Simulation summary

- Ca+Hf co-substituted Al0.75Sc0.25N in the zinc blende structure (cation site fractions: Ca 2.08%, Hf 2.08%), unstressed, disorder represented by a single Al34Sc12HfCaN48 quasirandom cell: LDA (remark: not checked against measurements) lattice constant a 4.486 Å
- B19 RhMo, lattice constants ordered as b < a < c: RPBE (remark: the lattice has imaginary phonons at 295 K in one or more functionals) lattice constant a 4.451 Å, lattice constant b 2.767 Å, lattice constant c 4.860 Å
- polar o-Hf0.5Zr0.5O2 with 6.25% of the cations replaced by Ce, (001) film, -1% epitaxial strain, one Hf15Zr15Ce2O64 SQS supercell: LDA (remark: not checked against measurements) lattice constant a 5.163 Å, lattice constant b 4.974 Å, lattice constant c 5.080 Å
- perovskite SrTiO3:Zn,Nb (1 Zn_Ti + 2 Nb_Ti per 8 f.u.), lowest-energy configuration found, zero stress, space group P1, pseudocubic axes with a ≤ b ≤ c: r2SCAN+rVV10 (remark: not checked against measurements; functionals give different space groups) lattice constant a 3.915 Å, lattice constant b 3.915 Å, lattice constant c 3.972 Å, volume per formula unit 60.89 Å³, mean bond angle at the anions that join octahedra 170.1 degrees
- anatase TiO2 with 2 Dy for Ti and 1 O vacancy in 12 formula units, lowest arrangement found, stress-free, space group P1, the ideal anatase cell's axes a ≤ b: LDA (remark: not checked against measurements; the anatase cell is partly reconstructed) lattice constant a 3.568 Å, lattice constant b 3.582 Å, lattice constant c 10.624 Å, volume per formula unit 33.01 Å³, largest deviation of a cell angle from 90° 12.8 degrees
- sphalerite-structure Al0.83Sc0.17N:Y (2.08 at.% of cations), unstressed, disorder represented by a single Al39Sc8YN48 quasirandom cell: r2SCAN+rVV10 (remark: not checked against measurements) lattice constant a 4.466 Å
- wurtzite GaN co-doped with Be (12.5% of cation sites) and Sn (12.5% of cation sites), unstressed, disorder represented by a single Ga36Be6Sn6N48 quasirandom cell: LDA (remark: not checked against measurements) lattice constant a 3.153 Å, lattice constant c 5.125 Å
- layered hexagonal (held flat) AlN with Ge on 12.5% of the cation sites and compensating vacancies on 4.17% of the cation sites, stress-free, one quasi-random Al40Ge6N48 cell: r²SCAN (remark: not checked against measurements) lattice constant a 3.290 Å, lattice constant c 4.193 Å
- w-BeO, under no external stress: GGA-PBEsol lattice constant a 2.692 Å, lattice constant c 4.371 Å
- Hf0.5Zr0.5O2 (polar orthorhombic Pca2₁) doped with Sc on 6.25% of the cation sublattice and charge-balanced by vacancies on 1.56% of O sites, (001) film, 0% epitaxial strain, one Hf15Zr15Sc2O63 SQS supercell: LDA (remark: not checked against measurements) lattice constant a 5.187 Å, lattice constant b 4.996 Å, lattice constant c 5.024 Å
- Pca21 Y:HfO2 (6.25% Y on the cation sublattice, 1.56% compensating V_O on the O sublattice, dopants filling adjacent (001) cation planes in sequence), no applied stress or strain, modeled with a Hf30Y2O63 cell: r2SCAN+rVV10 (remark: not checked against measurements) lattice constant a 5.240 Å, lattice constant b 5.037 Å, lattice constant c 5.069 Å
- wurtzite GaN doped with Zn on 12.5% of cation sites and charge-compensated by vacancies on 4.17% of the N sites, unstressed, disorder represented by a single Ga42Zn6N46 quasirandom cell: GGA-PBEsol (remark: not checked against measurements) lattice constant a 3.201 Å, lattice constant c 5.214 Å
- tetragonal Be4B (tetraberyllium boride) (space group P4/nmm): r²SCAN lattice constant a 3.349 Å, lattice constant c 6.999 Å [experimental value: a = 3.38, c = 7.06 Å (295 K)]
- zinc blende Al0.75Sc0.25N with Ca on 18.8% of the cation sites and compensating vacancies on 6.25% of the N sites, stress-free, one quasi-random Al27Sc12Ca9N45 cell: GGA-PBEsol (remark: not checked against measurements) lattice constant a 4.631 Å
- perovskite BaZrO3, (110) film at +2% biaxial strain, space group Ibam, pseudocubic axes a ≤ b: LDA (remark: not checked against measurements) lattice constant a 4.156 Å, lattice constant b 4.156 Å, lattice constant c 4.229 Å, volume per formula unit 72.98 Å³, mean bond angle at the anions that join octahedra 172.0 degrees, largest deviation of a cell angle from 90° 2.0 degrees
- polar orthorhombic (Pca21) HfO2 with Ta on 3.12% of the cation sites and N on 1.56% of the anion sites, stress-free, one quasi-random Hf31TaO63N cell: HSE (remark: not checked against measurements) lattice constant a 5.244 Å, lattice constant b 5.029 Å, lattice constant c 5.060 Å